Formula & Space group & Case & Functional & Result & expt. \\
\hline
InGaO$_3$ II & - & - & revPBE & calculated largest eigenvalue gap in the neighborhood of the Fermi level 1.629 eV; calculated E$_{LUMO}$ − E$_{HOMO}$ 1.629 eV & InGaO3 (β-Ga2O3 type, C2/m): band gap 3.3 eV (approximate) \\
O3-potassium chromium disulfide & - & neutral Cr vacancy defect, 28-atom supercell & optB88-vdW & calculated largest eigenvalue gap in the neighborhood of the Fermi level 0.787 eV; calculated E$_{LUMO}$ − E$_{HOMO}$ 0.000 eV & - \\
Ga$_6$As$_5$Sb & R3, no. 146 & As-site Si (site 3 of 3), 20% Si substitution & DFT-r2SCAN & calculated largest eigenvalue gap in the neighborhood of the Fermi level 0.316 eV; calculated E$_{LUMO}$ − E$_{HOMO}$ 0.000 eV & - \\
ordered Ga$_{0.75}$Al$_{0.25}$P & Pmm2, no. 25 & - & HSE06@PBE & calculated largest eigenvalue gap in the neighborhood of the Fermi level 2.333 eV; calculated E$_{LUMO}$ − E$_{HOMO}$ 2.333 eV & - \\
ZnSiN2 & R3m & C substituting for N (next to 3 Si and 1 Zn), 1 in 14 & PBEsol+D3(BJ) & calculated largest eigenvalue gap in the neighborhood of the Fermi level 1.306 eV; calculated E$_{LUMO}$ − E$_{HOMO}$ 0.000 eV & - \\
Hf3TiO8 & I-42m & neutral H interstitial, 24-atom cell & DFT-HSE06 & calculated largest eigenvalue gap in the neighborhood of the Fermi level 3.614 eV; calculated E$_{LUMO}$ − E$_{HOMO}$ 0.909 eV; total magnetization of the cell 1 μB; largest local spin magnetic moment μ$_{spin}$ 0.850 μB & - \\
cubic perovskite cesium cadmium fluoride & - & Cs-site Rb, site fraction 1/8 & DFT-r2SCAN & calculated largest eigenvalue gap in the neighborhood of the Fermi level 3.963 eV; calculated E$_{LUMO}$ − E$_{HOMO}$ 3.963 eV & - \\
Sc3AlIn2N6 & Cm & O substituting for N (next to 1 Al, 4 In and 1 Sc), 16.7% O & DFT-PBEsol & calculated largest eigenvalue gap in the neighborhood of the Fermi level 1.249 eV; calculated E$_{LUMO}$ − E$_{HOMO}$ 0.000 eV & - \\
Na$_3$Cl$_2$Br & P-6m2, no. 187 & neutral Cu interstitial defect, 24-atom supercell & DFT-r2SCAN & calculated largest eigenvalue gap in the neighborhood of the Fermi level 2.361 eV; calculated E$_{LUMO}$ − E$_{HOMO}$ 0.000 eV & - \\
In$_3$Ga$_2$AlN$_6$ (indium gallium aluminum nitride) & P3m1, no. 156 & neutral In antisite on the Ga site (site 2 of 2), 36-atom supercell & HSE06@PBE & calculated largest eigenvalue gap in the neighborhood of the Fermi level 1.518 eV; calculated E$_{LUMO}$ − E$_{HOMO}$ 1.518 eV & - \\
ordered Al$_{0.5}$Ga$_{1.5}$O$_3$ & R3, no. 146 & Al-site In, site fraction 1/4 & DFT-PBEsol & calculated largest eigenvalue gap in the neighborhood of the Fermi level 2.918 eV; calculated E$_{LUMO}$ − E$_{HOMO}$ 2.918 eV & Al0.5Ga1.5O3 (alloy, monoclinic beta, C2/m): band gap 5.15 eV (film, XPS energy loss onset) \\
ScPb$_2$NbO$_6$ (scandium lead niobium oxide) & Amm2, no. 38 & neutral O vacancy defect (next to 1 Nb), 30-atom supercell & DFT (LDA) & calculated largest eigenvalue gap in the neighborhood of the Fermi level 1.510 eV; calculated E$_{LUMO}$ − E$_{HOMO}$ 0.000 eV & undoped ScPb2NbO6 (alloy, Pm-3m): band gap 3.2 eV (optical absorption edge) \\
InScGa2O6 & R3 & Al substituting for Sc, 1 in 4 & HSE06+D3(BJ)-ATM & calculated largest eigenvalue gap in the neighborhood of the Fermi level 4.501 eV; calculated E$_{LUMO}$ − E$_{HOMO}$ 4.501 eV & - \\
ordered CuIn$_{0.5}$Al$_{0.5}$O$_2$ & P2/m, no. 10 & neutral In antisite on the Al site, biaxial ε$_∥$ = -0.8% in (001) ({0001} in hexagonal indices), 32 atoms/cell & DFT-PBEsol & calculated largest eigenvalue gap in the neighborhood of the Fermi level 0.816 eV; calculated E$_{LUMO}$ − E$_{HOMO}$ 0.816 eV & - \\
4H-zinc sulfide & - & - & DFT-PBE & calculated largest eigenvalue gap in the neighborhood of the Fermi level 2.518 eV; calculated E$_{LUMO}$ − E$_{HOMO}$ 2.518 eV & band gap 3.85 eV (4H) \\
Sr$_2$GaVO$_6$ (strontium gallium vanadium oxide) & Fm-3m, no. 225 & - & optB88-vdW & calculated largest eigenvalue gap in the neighborhood of the Fermi level 1.391 eV; calculated E$_{LUMO}$ − E$_{HOMO}$ 1.391 eV & - \\